trigonal Sr2CaTe3 (P-3m1, #164) | SCAN | formation energy -1.92 eV/atom
hexagonal CaO (P63/mmc, #194), (0001) plane strained biaxially by -0.75% | r2SCAN+D4 | computed smallest direct gap 4.058 eV [experiment: unstrained CaO (NaCl structure, Fm-3m): smallest direct gap 6.88 eV (2 K, at X)]
tetragonal NiSi2 (P4/mmm, #123) | OFR2 | volume 13.0 Å³/atom [experiment: NiSi2 (Fm-3m): volume 13.17 Å³/atom (diffraction)]
MgAg2SnSe3Te (Cm) | r2SCAN+SOC | electron effective mass 0.09 m_e
monoclinic NbMoNi4Si6 (Pm, #6) | r2SCAN | density of states within about 0.4 eV of the Fermi level 0.380 states/eV per atom | highest zone-centre vibration of the computed cell 391.2 cm⁻¹
rhombohedral SrCO3 (R3m, #160), uniaxially strained by +2% along [1-100] | MACE-MPA-0 (machine-learned potential) | volume 13.8 Å³/atom [experiment: unstrained SrCO3 (Pnma): volume 12.84 Å³/atom (diffraction)]
NaIn2ClBr2 (I4/mmm) | PBEsol | formation energy -1.03 eV/atom
monoclinic BaTaNbO6 (Cm, #8) | PBEsol (remark: without LO-TO splitting) | highest zone-center phonon 835 cm-1
rhombohedral Mg2CdHg4S7 (R3m, #160) | PET-OMat-S+D3(BJ) (machine-learned potential) (remark: without LO-TO splitting) | highest zone-center phonon 365 cm-1
tetragonal CdZnSnSe4 (I-4, #82), (001) biaxial strain, ε∥ = +2%, ε⊥ = 0 | HSE06 | computed smallest direct gap 1.746 eV
cubic CaHfIrAl (F-43m, #216) | PBEsol (remark: without LO-TO splitting) | highest zone-center phonon 311 cm-1
rhombohedral Ta2TiWC3 (R3m, #160) | PBEsol | density of states within about 0.2 eV of the Fermi level 0.492 states/eV per atom | shear modulus (Hill average) 131.8 GPa | Young's modulus (Hill average) 343.8 GPa | elastic constant C11 488.3 GPa | elastic constant C12 142.2 GPa | elastic constant C13 224.4 GPa
monoclinic Cu2CdSnSTe3 (Cm, #8), P = 1.5 GPa | r2SCAN | volume 27.0 Å³/atom
tetragonal Lu4Ir2AgAuC2 (I4/mmm, #139), shear strain of +3.38% between the [100] and [001] directions | r2SCAN | density of states within about 0.2 eV of the Fermi level 0.245 states/eV per atom | energy relative to the unstrained cell 3.044 meV/atom | shear stress 1.595 GPa
wurtzite CdS, uniaxially strained by +1% along [0001] | PBEsol | energy relative to the unstrained cell 0.509 meV/atom | uniaxial stress, positive in tension 0.667 GPa
orthorhombic TlInS (Cmcm, #63) | PBEsol (remark: without LO-TO splitting) | highest zone-center phonon 206 cm-1
tetragonal Ni2B (I4/mcm, #140), uniaxially strained by +2.4% along [001] | HSE06 | lowest optical phonon at the zone centre (negative if imaginary) 104.7 cm⁻¹
tetragonal HfTe (P4/nmm, #129) | r2SCAN+D3(BJ) | lattice constant a 3.701 Å | lattice constant c 7.198 Å | density 10.31 g/cm³ | mean distance to the nearest neighbour 2.926 Å | mean distance from Te to its 5 nearest neighbours 2.947 Å
hexagonal YHfB4 (P6/mmm, #191) | r2SCAN | resistivity at 300 K 8.2 μΩ cm
chalcopyrite CuGaSe2, P = 0.5 GPa | PBEsol | volume 21.4 Å³/atom [experiment: CuGaSe2 (I-42d) at ambient pressure: volume 21.76 Å³/atom (293 K, diffraction)]
tetragonal CuAl2AsSe2 (I-4m2, #119) | PBEsol | lowest optical phonon at the zone centre (negative if imaginary) 56.96 cm⁻¹
orthorhombic LiSb3O4Cl2 (Amm2, #38), (100) biaxial strain, ε∥ = +3%, ε⊥ = 0 | r2SCAN | lowest optical phonon at the zone centre (negative if imaginary) 51.50 cm⁻¹
orthorhombic CaB2S4 (Cccm, #66) | SevenNet-0 (machine-learned potential) (remark: without LO-TO splitting) | highest zone-center phonon 649 cm-1
LaRuRh (Imma) | PBEsol+DMFT | largest lasting moment of a d shell in the paramagnet 0.130 μB | largest instantaneous moment of a d shell 1.573 μB | mass enhancement of the quasiparticles 1.183